First-principles data

Task: estimate the r2SCAN result for Zr2GeO6 (C2/c).
Answer: formation energy with respect to competing phases 32 meV/atom

Q: What does r2SCAN give for the (110) HfSn$_4$O$_{10}$ surface (Cmmm)?
A: The surface energy per unit area is 1.52 J/m^2.

Task: estimate the r2SCAN result for the (01$\bar{1}$5) ThNiCu$_2$ surface (R$\bar{3}$m) (spin-paired calculation) (remark: perhaps lowered by a distortion).
Answer: surface energy per unit area 1.43 J/m^2

Task: estimate the HSE06 result for TiGe$_2$O$_6$ (C2).
Answer: theoretical energy band gap 6.12 eV

Q: What does r2SCAN give for Hf$_7$TeO$_{16}$ (P1)?
A: The volume per atom is 11.8 A^3/atom.

Task: estimate the r2SCAN+U result for Ag$_{11}$V$_{12}$O$_{36}$ (C2).
Answer: mass density 4.60 g cm⁻³, formation energy with respect to competing phases 15 meV/atom and DOS at E$_F$ 0.14 per eV per atom

Q: What does r2SCAN give for HfTa2C2 (Fddd)?
A: The enthalpy of formation is -0.74 eV atom⁻¹.

Task: estimate the r2SCAN result for LiY$_3$Pd$_2$ (Fd$\bar{3}$m).
Answer: volume per atom 22.0 A^3/atom

Q: What does the study of a defect (r2SCAN, against HSE06's band edges) give for a germanium atom occupying a gallium lattice site in Mg$_8$Ga$_{11}$Sn$_8$As$_{27}$ (I$\bar{4}$)?
A: The defect formation enthalpy at mid-gap E$_F$ under the growth conditions most favourable to the defect is -0.76 eV.

Task: estimate the r2SCAN+U result for CoFe$_7$Mo$_{12}$O$_{48}$ (P1).
Answer: modulus of rigidity (G) 28 GPa and Young's modulus of elasticity 59 GPa

Task: estimate the r2SCAN+D4 result for GeTe$_2$ (germanium ditelluride) (P2$_1$/c).
Answer: mass density 5.26 g cm⁻³ and formation energy with respect to competing phases 18 meV/atom

Task: estimate the r2SCAN result for Zr$_3$NbMoMnGe$_3$ (Immm).
Answer: mass density 7.57 g cm⁻³, formation energy with respect to competing phases 33 meV/atom, cohesive energy E$_c$ 5.57 eV atom⁻¹ and DOS at E$_F$ 0.35 per eV per atom

Q: What does r2SCAN give for Ti$_2$BO (Cmcm)?
A: The mass density is 5.09 g cm⁻³, the formation energy with respect to competing phases is 32 meV/atom, the cohesive energy E$_c$ is 6.43 eV atom⁻¹ and the DOS at E$_F$ is 0.39 per eV per atom.

Task: estimate the PBEsol result for LaRuOsSi2 (I-4m2).
Answer: modulus of rigidity (G) 81 GPa and Young's modulus of elasticity 205 GPa

Q: What does r2SCAN give for the (11-20) surface of ScAlO3 (R3c) (against: SiC)?
A: The ionisation potential from a semi-local functional is 7.33 eV and the depth of the conduction band minimum below the vacuum level in semilocal DFT is 2.06 eV.

Q: What does r2SCAN give for PrAl2Si2 (P-3m1, trigonal) (remark: 4f moments left out)?
A: The magnetization M is 0.00 Bohr magnetons per atom.

Q: What does HSEsol give for Mg$_3$(SO$_4$)$_2$(SeO$_4$) (I4$_1$/amd)?
A: The volume per atom is 10.4 A^3/atom.

Task: estimate the r2SCAN+U result for Cu2Mg5NiO8 (P4/mmm).
Answer: enthalpy of formation -2.23 eV atom⁻¹

Q: What does r2SCAN give for 4H-gold (P6$_3$/mmc)?
A: The modulus of rigidity (G) is 18 GPa and the Young's modulus of elasticity is 52 GPa.
In experiments on Au (Fm-3m), the shear modulus is 27 GPa (polycrystal, pure, annealed). In experiments on Au (fcc, Fm-3m), the Young's modulus is 78 GPa.

Task: estimate the r2SCAN+rVV10 result for Sr$_4$Sb$_2$S (I$\bar{4}$2d).
Answer: mass density 4.53 g cm⁻³, formation energy with respect to competing phases 50 meV/atom and cohesive energy E$_c$ 3.91 eV atom⁻¹

Task: estimate the r2SCAN result for Dy$_3$Al$_5$O$_{12}$ (Ia$\bar{3}$d) (remark: 4f levels left out).
Answer: theoretical direct gap E$_g$^dir 5.10 eV

Q: What does r2SCAN give for Ac$_2$Mo$_3$S$_{12}$ (C2/c)?
A: The mass density is 4.02 g cm⁻³, the formation energy with respect to competing phases is 277 meV/atom and the cohesive energy E$_c$ is 4.50 eV atom⁻¹.

Task: estimate the r2SCAN+rVV10 result for Zr$_2$In$_2$Si$_3$Te (P2$_1$/m).
Answer: magnetization M 0.00 Bohr magnetons per atom

Q: What does r2SCAN+rVV10 give for PbSnTe$_2$ (P4/m)?
A: The magnetization M is 0.00 Bohr magnetons per atom.

Q: What does HSE06 give for Sr$_2$HfZrO$_6$ (P2$_1$/c)?
A: The volume per atom is 13.7 A^3/atom.

Task: estimate the r2SCAN result for V$_6$MoTc$_2$ (C2/m).
Answer: modulus of rigidity (G) 102 GPa and Young's modulus of elasticity 267 GPa

Q: What does a learned potential, on slabs that it relaxed and DFT didn't give for Ga$_2$GeO$_5$ (Pnnm)?
A: The mean surface energy γ of the equilibrium morphology (slabs relaxed by ML force field, not by DFT) is 0.87 J/m^2, the Wulff area fraction of the main facet family from slabs relaxed with a machine-learning potential but not with DFT is 67 %, the flatness of the Wulff construction from slabs optimized with a machine-learned interatomic potential and not with DFT is 1.14, the Wulff shape elongation (MLIP-relaxed slabs, no DFT relaxation) is 1.48 and the ECS sphericity from MLFF-relaxed slabs without DFT relaxation is 0.84.

Task: estimate the a learned potential, on slabs that it relaxed and DFT didn't result for Ba3SiO (C2/c).
Answer: mean surface energy γ of the equilibrium morphology (slabs relaxed by ML force field, not by DFT) 0.44 J/m^2, Wulff area fraction of the main facet family from slabs relaxed with a machine-learning potential but not with DFT 30 %, flatness of the Wulff construction from slabs optimized with a machine-learned interatomic potential and not with DFT 1.17, Wulff shape elongation (MLIP-relaxed slabs, no DFT relaxation) 1.06 and ECS sphericity from MLFF-relaxed slabs without DFT relaxation 0.93

Q: What does r2SCAN give for Hf$_2$V$_2$WO$_{12}$ (Pbcn)?
A: The compression modulus is 49 GPa.

Q: What does r2SCAN give for CaY$_2$O$_2$ (I4/mmm)?
A: The magnetization M is 0.00 Bohr magnetons per atom.

Q: What does r2SCAN give for MnFe$_3$N$_4$ (P$\bar{4}$3m)?
A: The enthalpy of formation is -0.22 eV atom⁻¹.

Q: What does r2SCAN give for L12 ThRh$_3$?
A: The volume per atom is 17.3 A^3/atom.
Measurements on it find a volume of 17.82 Å³/atom (diffraction).